Q: What does r2SCAN meta-GGA give for K2SeCl4 in I4/mmm, No. 139?
A: The atomic volume is 30.0 A^3/atom.

Q: What does HSE06+BSE give for cotunnite-type SnCl2?
A: The lowest direct exciton binding energy is 0.526 eV and the 589 nm refractive index with excitonic contributions included is 2.566.

Task: estimate the WC result for RbAu3Te2 in P-3m1, No. 164 (remark: doubtful: it relaxed to a cell whose proportions differ from the given one's by over 8%).
Answer: elastic tensor component C13 18.46 GPa, elastic tensor component C33 16.30 GPa, elastic tensor component C44 23.66 GPa, isotropic Poisson ratio (VRH) 0.280, isotropic aggregate VP 1.976 km s⁻¹ and isotropic aggregate VS 1.092 km s⁻¹

Task: estimate the HSE12s+SOC result for RuPtO4 in Cmmm, No. 65.
Answer: bulk modulus B 302 GPa

Task: estimate the r2SCAN meta-GGA result for Cs3La2ScS6 in Cm, No. 8.
Answer: atomic volume 30.6 A^3/atom

Q: What does Stillinger-Weber (force field) give for Zn2TeSe in Cm (+2.4% biaxial strain in the (001) plane)?
A: The strain energy is 3.800 meV per atom and the average in-plane normal stress (+ tensile, − compressive) is 0.778 GPa.

When ZnS (P63mc) is measured, the volume is 19.81 Å³/atom (diffraction).
Task: estimate the optB88-vdW result for rock-salt ZnS in Fm-3m, No. 225.
Answer: atomic volume 16.8 A^3/atom

Task: estimate the DFT-LDA result for Cu2VS4 in P-42m, No. 111 (+2.4% biaxial (001) strain at constant perpendicular cell length).
Answer: density of electronic states g(E) within roughly 0.2 eV on either side of the Fermi level 0.737 states/eV per atom, strain energy 8.619 meV per atom and average in-plane normal stress (+ tensile, − compressive) 2.890 GPa

In the lab, unstrained WP2 (Cmc21) shows a highest zone-centre phonon of 550 cm⁻¹ (single crystal, Raman scattering).
Task: estimate the r2SCAN meta-GGA result for WP2 in Cmc21 (-1% biaxial strain in the (001) plane) (remark: without LO-TO splitting).
Answer: maximum zone-center phonon frequency (no LO-TO splitting) 551 cm⁻¹

Q: What does HSE06 hybrid DFT give for CsRbInGaO4 in I-4, No. 82 (at a pressure of 9 GPa)?
A: The calculated Eg^dir is 4.294 eV.

Q: What does DFT (PBEsol) give for Y2PtAg in Fm-3m?
A: The lowest zone-centre optic mode frequency (negative when imaginary) is 52.29 cm⁻¹ and the electronic mean free path ℓ at 300 K is 5.559 nm.

Q: What does DFT-LDA give for Zn5S2Se2Te in R3m, No. 160 ((10-10) in-plane biaxial strain of -1.5%)?
A: The atomic volume is 21.2 A^3/atom.